Within LDA, wurtzite MgTe (space group P63mc) is found to have a volume of 32.3 Å³/atom. In the lab, it shows a volume of 33.00 Å³/atom (diffraction).
orthorhombic lead dibromide (space group Cmce) (+3% biaxial strain parallel to (001)) was studied in r2SCAN+rVV10, where its volume equals 36.9 Å³/atom. As measured, unstrained PbBr2 (Pnma) has a volume of 30.32 Å³/atom (diffraction).